formula; space group; case; experiment; theory; remark; result
AlCu; R-3m; -; AlCu (C2/m): volume 14.03 Å³/atom (diffraction); DFT-PBE; -; mean atomic volume 14 Å³/atom
HfZrSe4; I-4m2; at 4.5 GPa; -; DFT-PBE; without LO-TO splitting; top zone-centre optical mode 222 cm^-1
HfGeO4; Cmmm; +1% biaxial strain in the (001) plane; -; DFT (LDA); -; "harmonic mean of the directional hole effective masses 1.662 m_e; ΔE vs. the undeformed cell 2.565 meV/atom; direction-averaged in-plane stress σip (positive for tension) 4.157 GPa"
ordered W0.5Mo0.5Te2; P-6m2; under biaxial strain of +1.5% in the (0001) plane; -; rev-vdW-DF2; -; lattice strain Δd/d0 of the (0001) planes -0.769 %
alpha-quartz SiO2; P3221; +1% biaxial strain in the (0001) plane; unstrained SiO2 (P3221): volume 13.03 Å³/atom (diffraction); DFT-PBEsol; -; mean atomic volume 13 Å³/atom
La4Sb3; I-43d; -; formation enthalpy -1.232 eV/atom (300 K, direct-reaction isoperibol calorimetry); PET-OMat-S (machine-learned potential); -; ΔEf -1.1 eV atom⁻¹
Sn3GeSi2N8; Imm2; sheared by +3.38% between the [001] and [010] axes; -; mBJ; -; harmonic mean of the directional hole effective masses 0.934 m_e
defect chalcopyrite CdGa2Se4; I-4; under biaxial strain of +2% in the (110) plane, other dimensions fixed; unstrained CdGa2Se4 (I-4): band gap 2.43 eV; GLLB-SC; -; theoretical bandgap energy 2.4 eV
hcp Cu; -; +3% strain applied along the [11-20] axis; -; EAM (force field); -; lowest optical-branch frequency at the BZ center (negative for an imaginary mode) 99.66 cm^-1
β-InSe; P63/mmc; +0.8% biaxial strain in the (0001) plane; -; r²SCAN+D4; -; mean atomic volume 30 Å³/atom
TaRuIrCo; Pmmm; -; -; PET-OMat-S (machine-learned potential); -; mean atomic volume 14 Å³/atom
TaNb3AsP3; Pmm2; +1.5% [100] uniaxial strain, lateral dimensions fixed; -; DFT-PBEsol; -; "ΔE vs. the undeformed cell 3.571 meV/atom; uniaxial tensile stress (negative in compression) 5.021 GPa"
MnFePdNi9; Amm2; -; -; DFT-PBEsol; -; net magnetization 1.0 μB per atom
MoAs; I41md; -; -; PW91; -; "density of states within about 0.2 eV of the Fermi energy 0.735 states/eV per atom; mean Fermi velocity ⟨vF⟩ 3.301 10⁵ m/s"
InGa3Te2Se2; P3m1; -; -; PET-OMat-S+D3(BJ) (machine-learned potential); without LO-TO splitting; top zone-centre optical mode 280 cm^-1
Al3As2Sb; I-4m2; -; -; PBE+D3(BJ); -; "polycrystalline shear wave velocity 3.012 km s⁻¹; ΘD (elastic) 342.4 K"